First-principles data

Compound, Space group, System, observed, Method, Remark, Result
SrMgGaGe₂, No. 119, "neutral vacant Mg site (Va_Mg), 25-site supercell", -, HSE06, -, density of electronic states g(E) within roughly 0.4 eV on either side of the Fermi level 0.315 states/eV per atom
TiMo₃, No. 225, -, -, HISS, -, density of electronic states g(E) within roughly 0.4 eV on either side of the Fermi level 0.689 states/eV per atom
La₂Fe₂Al₂C, No. 12, "K dopant on a La site (K_La), site fraction 1/8", -, r2SCAN, -, density of electronic states g(E) within roughly 0.4 eV on either side of the Fermi level 0.706 states/eV per atom
Mo₃VS₆Se₂, No. 156, "neutral O at an interstitial site (Oᵢ), 36-site supercell", -, rVV10, "doubtful: the cells may differ in a second way, such as a distortion that only some of them made, so their differences needn't come from the stated change", density of electronic states g(E) within roughly 0.4 eV on either side of the Fermi level 0.200 states/eV per atom; spin polarisation in the vicinity of the Fermi level -25.09 %; total spin moment ms of the cell 2.491 μB; maximum spin magnetic moment on a single atom 0.668 μB
hexagonal MnCoGe, -, "Ir dopant on a Co site (Ir_Co), site fraction 1/12", -, HSE06, -, density of electronic states g(E) within roughly 0.4 eV on either side of the Fermi level 0.275 states/eV per atom; spin polarisation in the vicinity of the Fermi level -19.40 %; total spin moment ms of the cell 55.74 μB; maximum spin magnetic moment on a single atom 3.943 μB
HfMoGe, No. 157, "neutral vacant Ge site (Va_Ge) (next to 6 Hf and 3 Mo), 27-site supercell", -, HSE06, -, density of electronic states g(E) within roughly 0.4 eV on either side of the Fermi level 0.587 states/eV per atom
Sc5Ge3, P63/mcm, -, -, WC, -, density of electronic states g(E) within roughly 0.4 eV on either side of the Fermi level 0.682 states/eV per atom
Ba₂NiOsO₆, No. 225, -, "ordered moment 2.13 μB (for Ni, 5 K, neutron powder diffraction in 45 kOe)", PBEsol, -, density of electronic states g(E) within roughly 0.4 eV on either side of the Fermi level 0.511 states/eV per atom; spin polarisation in the vicinity of the Fermi level 35.28 %; maximum spin magnetic moment on a single atom 1.599 μB
NiAs-type IrSn, P63/mmc, "Ca substituting for Sn, 2.78% Ca", -, r2SCAN, -, density of electronic states g(E) within roughly 0.4 eV on either side of the Fermi level 0.388 states/eV per atom
Ti₉Sc₂Al₂₅, No. 71, middle pair, -, r2SCAN, -, density of electronic states g(E) within roughly 0.4 eV on either side of the Fermi level 0.529 states/eV per atom; pair interaction energy (negative = attractive) -0.335 eV
Cs₂Rb₂Cd₄Sb₃As, No. 107, -, -, PBEsol+D3(BJ), -, density of electronic states g(E) within roughly 0.4 eV on either side of the Fermi level 0.124 states/eV per atom
LaYC4, P4/nmm, -, -, v2-sregTM, -, density of electronic states g(E) within roughly 0.4 eV on either side of the Fermi level 0.287 states/eV per atom
TiSn₂TaS₈, -, "neutral vacant S site (Va_S) (next to 1 Sn and 2 Ta) in a sheet, 36-site supercell", -, PBEsol, -, density of electronic states g(E) within roughly 0.4 eV on either side of the Fermi level 0.279 states/eV per atom
Y₂AuZn, No. 123, "Cd dopant on an Au site (Cd_Au), site fraction 1/8", -, PBEsol, -, density of electronic states g(E) within roughly 0.4 eV on either side of the Fermi level 0.759 states/eV per atom
TaMoS₄, No. 160, "Sb dopant on a Ta site (Sb_Ta), site fraction 1/4", -, HSE06+D3(BJ), doubtful, density of electronic states g(E) within roughly 0.4 eV on either side of the Fermi level 0.163 states/eV per atom
Zr₄O, No. 221, -, -, BEEF-vdW, -, density of electronic states g(E) within roughly 0.4 eV on either side of the Fermi level 0.859 states/eV per atom
TaW₄Mo, No. 11, "Zr dopant on a Ta site (Zr_Ta), site fraction 1/4", -, r2SCAN, -, density of electronic states g(E) within roughly 0.4 eV on either side of the Fermi level 0.405 states/eV per atom
Hf₅Si₃, No. 193, "In dopant on a Si site (In_Si), site fraction 1/12", -, PBEsol, -, density of electronic states g(E) within roughly 0.4 eV on either side of the Fermi level 0.487 states/eV per atom
LaRh₂Si₂N, No. 139, "P dopant on a N site (P_N), site fraction 1/5", -, r2SCAN, -, density of electronic states g(E) within roughly 0.4 eV on either side of the Fermi level 0.367 states/eV per atom
Mg₄Rh₇As₆, No. 229, "Zn dopant on a Mg site (Zn_Mg), site fraction 1/8", -, optB88-vdW, -, density of electronic states g(E) within roughly 0.4 eV on either side of the Fermi level 0.367 states/eV per atom
Y₃Ag₃Al₇Ge, No. 8, pair in the close arrangement, -, N12, -, density of electronic states g(E) within roughly 0.4 eV on either side of the Fermi level 0.398 states/eV per atom
Fe₅B₂Si, No. 140, "Al dopant on a B site (Al_B), site fraction 1/8", -, PBEsol, doubtful: it relaxed to a cell whose proportions differ from the given one's by over 8%, density of electronic states g(E) within roughly 0.4 eV on either side of the Fermi level 0.909 states/eV per atom; spin polarisation in the vicinity of the Fermi level -37.94 %; total spin moment ms of the cell 30.53 μB; maximum spin magnetic moment on a single atom 1.950 μB
Sc₂Ta₃C₄, No. 12, -, -, r2SCAN, -, density of electronic states g(E) within roughly 0.4 eV on either side of the Fermi level 0.289 states/eV per atom
La₅GaAl₂, No. 140, "Sn dopant on an Al site (Sn_Al), site fraction 1/8", -, r2SCAN, "doubtful: the cells may differ in a second way, such as a distortion that only some of them made, so their differences needn't come from the stated change", density of electronic states g(E) within roughly 0.4 eV on either side of the Fermi level 0.920 states/eV per atom